Simulation summary

r2SCAN predicts that KBiHgSe3 (Cmcm, #63) has a high-frequency dielectric constant ε_∞ of 8.83.
r2SCAN gives NaLiPdSe2 (Cmc21) a total magnetic moment per atom of 0.00 Bohr magnetons per atom.
HSE06 predicts that LiInGeTe4 (Pc, #7) has a calculated E_g of 1.41 eV.
r²SCAN+rVV10 with independent particles and G0W0's gap, at long wavelengths predicts that AlSnO3 (P-31m, #162) has a static birefringence Δn (IPA) of 0.124 and a zero-frequency IPA refractive index n(0) of 1.83.
HSE06 gives Ca4GeS5 (Imm2, #44) a calculated E_g of 1.67 eV.
LDA gives K4P2S6 (C2/m, #12) a TDDFT absorption depth at 30.4 nm of 84.9 nm, a TDDFT absorption depth at 58.4 nm of 17.1 nm, a reflectivity at 30.4 nm (TDDFT) of 0.37 %, a reflectivity at 58.4 nm (TDDFT) of 2.9 % and a ratio of the absorption depth at 30.4 nm to that at 58.4 nm of 5.0.
r²SCAN+rVV10 predicts that LuBi2S4Cl (C2/m, #12) has an E_form of -1.19 eV atom⁻¹.
r2SCAN predicts that Y2O2Te (I4/mmm, #139) has an ε_elec from r2SCAN of 6.29.
r2SCAN predicts that Sr2Mg3Cd (R-3m, #166) has a mass per unit volume of 3.31 g cm⁻³, an energy relative to the most stable decomposition products of 15 meV atom⁻¹, a crystal binding energy relative to isolated atoms of 1.81 eV atom⁻¹ and a DOS at the Fermi level of 0.73 per eV per atom.
r²SCAN+rVV10 predicts that K3Au3Sb2 (R-3m, #166) has a mass per unit volume of 6.71 g cm⁻³ and a crystal binding energy relative to isolated atoms of 2.98 eV atom⁻¹.
r2SCAN predicts that GaGeVO6 (C2) has a volume of 17.9 Å³/atom.
r2SCAN predicts that AuPb2 (Pa-3, #205) has a volume of 28.4 Å³/atom. In experiments on AuPb2 (I4/mcm), the volume is 25.13 Å³/atom (diffraction).
r²SCAN, for the best-conducting or the mean polarisation gives CaPtSi (Pnma, #62) (remark: above a zero of ε1 at 2.64 eV that is too damped to count) a first plasmon energy E_p (best-conducting or mean polarisation) of 15.55 eV.
r2SCAN predicts that PaH2 (Fm-3m, #225) has a volume of 12.7 Å³/atom.
r2SCAN gives Ba4Pd3Si5 (Pmm2, #25) a volume of 25.6 Å³/atom.
r²SCAN+U gives KCoO2 (P63/mmc, #194) a total magnetic moment per atom of 0.00 Bohr magnetons per atom.
r2SCAN predicts that Mg2Au (Pnma) has a volume of 19.0 Å³/atom. Measurements on it find a volume of 19.01 Å³/atom (diffraction).
r²SCAN+U predicts that Ni3MnO4 (C2/m, #12) has a highest magnetic moment on any atom of 4.18 μ_B, a saturation magnetisation μ_0M_s of 0.00 T and a FM stabilisation energy against the most favourable competing order of -97 meV per magnetic atom.
r²SCAN with spin-orbit coupling gives Cs2HgNiCl6 (I4/mmm, #139) a r²SCAN spin-splitting energy ΔE at the CBM of 0.000 meV, a VB-edge spin splitting Δ_v from r2SCAN of 0.000 meV, a coefficient of the k-linear term in the conduction-band-edge spin splitting calculated with r2SCAN of 0.00 eV Å, a linear-in-k spin-splitting parameter of the valence band edge from r²SCAN of 0.00 eV Å and a r2SCAN VBM valley splitting of 0.000 meV.
PBEsol, Reuss's bound at 300 K predicts that GdCo3B2 (P6/mmm) has a bulk modulus in the Reuss approximation at room temperature calculated with the PBEsol functional of 213.9 GPa.
r²SCAN+D4 gives AgC4N3 (Ima2, #46) (remark: without LO-TO splitting) a top zone-centre optical mode of 2303 1/cm.
HSE06 predicts that NaLiSnTeO6 (R3) has an E_form of -1.50 eV atom⁻¹.
r²SCAN+rVV10 gives Rb2HfPdAs2 (P-4m2, #115) a volume of 26.5 Å³/atom.
r²SCAN+rVV10 gives 8H-LiBa4Nb3O12 a volume of 13.8 Å³/atom. Measurements on it find a volume of 13.91 Å³/atom (diffraction).